First-principles data

GGA-PBEsol gives MoNi7 (space group Fm-3m) (remark: doubtful) a maximum local spin moment of 0.560 μB.

B1WC predicts that CrCl2 (space group Cmc2_1) (remark: not the ground state) has a maximum local spin moment of 3.709 μB. In experiments on CrCl2 (Pnnm), the ordered moment is 3.68 μB (for Cr, 4.2 K).

GGA-PBEsol gives KOsBr6 (space group R-3m) (at 1 GPa) a maximum local spin moment of 1.735 μB.

N12 predicts that MnIr3Al2 (space group P-3m1) (spins up-up-down-down) has a maximum local spin moment of 3.374 μB.

PBEsol+SOC predicts that FeGaI6 (space group Cm) has a maximum local spin moment of 3.492 μB and a magnitude of the largest atomic orbital magnetic moment of 0.157 μB.

HSE predicts that Na2IrF6 (space group P-31m) (biaxially strained by +1% in the (0001) plane) has a maximum local spin moment of 0.633 μB, a strain energy of 0.503 meV per atom and a mean biaxial stress (tension positive) of 0.580 GPa.

GGA-PBEsol predicts that Np2S5 (space group P4_2/nmc) (remark: doubtful: the k-mesh, or the interpolation on it, may be too coarse) has a maximum local spin moment of 2.956 μB.

GGA-PBEsol predicts that Pb2CoTeO6 (space group R-3) has a maximum local spin moment of 2.532 μB. In the lab, Pb2CoTeO6 (P21/c) shows an ordered moment of 2.43 μB (for Co, at 5 K, by neutron diffraction, on a powder).

HSE predicts that Mo2InGaO8 (space group Imm2) (+3% [001]/[010] shear strain) has a maximum local spin moment of 1.061 μB.

r2SCAN0 predicts that Ba2NiGe2O7 (space group P-42_1m) has a maximum local spin moment of 1.769 μB.

PBEsol+SOC gives CuFeBr2I2 (space group C2) a maximum local spin moment of 3.504 μB and a magnitude of the largest atomic orbital magnetic moment of 0.107 μB.

PBEsol+SOC predicts that CoCuAl4O8 (space group F-43m) has a maximum local spin moment of 2.672 μB and a magnitude of the largest atomic orbital magnetic moment of 0.156 μB.

GGA-PBEsol predicts that Sr2IrO4 (space group P4/mmm) (biaxially strained by -1% in the (100) plane) has a maximum local spin moment of 1.321 μB, a strain energy of 10.77 meV per atom and a mean biaxial stress (tension positive) of -2.646 GPa. Experiment gives unstrained Sr2IrO4 (tetragonal layered perovskite, I41/acd) an ordered moment of 0.36 μB (single crystal, for Ir, single-crystal neutron scattering).

HSE gives Gd3AsO7 (space group C222_1) (lattice parameters set to Gd3NbO7 values) a maximum local spin moment of 6.847 μB.

HSE predicts that CdNiO2 (space group Pmmm) (lattice parameters set to MgNiO2 values) has a maximum local spin moment of 1.687 μB.

mBJ predicts that Na3Mn2BiO6 (space group C2) has a maximum local spin moment of 3.567 μB.

LMBJ gives LiGaMn2O6 (space group R3) (spins alternating (0001) planes) a maximum local spin moment of 2.487 μB.

PBEsol+SOC gives NaAc2RuSe6 (space group Fm-3m) (remark: not the ground state) a maximum local spin moment of 0.819 μB and a magnitude of the largest atomic orbital magnetic moment of 0.003 μB.

r²SCAN gives YTiF6 (space group Fm-3m) (+0.5% biaxial strain in the (110) plane) a maximum local spin moment of 0.902 μB.

BLYP predicts that alpha-NiMoO4 (space group C2/m) (biaxially strained by +1.6% in the (100) plane) has a maximum local spin moment of 1.540 μB. Experimentally, unstrained NiMoO4 (C2/m) has an ordered moment of 1.45 μB (for Ni, 1.5 K, neutron powder diffraction).

mBJ gives LiLa2FeO6 (space group R-3) (+1.5% strain along [0001], no Poisson relaxation) (remark: not the ground state) a maximum local spin moment of 2.415 μB.

HSE predicts that La4CoNi3O10 (space group P-1) has a maximum local spin moment of 1.709 μB.

GGA-PBEsol predicts that NaNiTl2F6 (space group I4/mmm) (lattice parameters set to NaPdTl2F6 values) has a maximum local spin moment of 0.783 μB.

DFT-LDA predicts that CdMnS2 (space group Cm) (biaxially strained by +1% in the (100) plane) has a maximum local spin moment of 3.928 μB.